r2SCAN meta-GGA run on CoPt2Pd [P4/mmm] finished: unit cell dimension a = 2.714 angstrom, length of lattice vector c = 7.718 angstrom, mass density = 16.22 g cm⁻³, average nearest-neighbor distance = 2.646 angstrom
DFT-LDA run on MoP [P63/mmc] finished: mean atomic volume = 13.9 Å3/atom [experimental value: MoP (P-6m2): volume = 14.35 Å³/atom (diffraction)]
rVV10 run on CuH4WNS4 [I-4] finished: directionally averaged hole effective mass (harmonic mean) = 2.555 m_0
HSE06 hybrid DFT run on In3Ga2B2N7 [R3m] finished: calculated electronic band gap = 1.01 eV
DFT (PBEsol) run on SrPdSn2Si [I4mm] finished: enthalpy of formation = -0.60 eV atom⁻¹
r2SCAN meta-GGA run on Sc3AlN4 [C2/m], -0.75% biaxial strain in the (001) plane finished: mean atomic volume = 10.6 Å3/atom
DFT (PBEsol) run on BaMgAg2In2 [P-3m1] finished: intrinsic resistivity at 300 K = 26.8 μΩ·cm
DD-r2SCANH run on Ga3AlPAs3 [Pmm2], +3% biaxial strain in the (001) plane, other dimensions held finished: calculated electronic band gap = 1.45 eV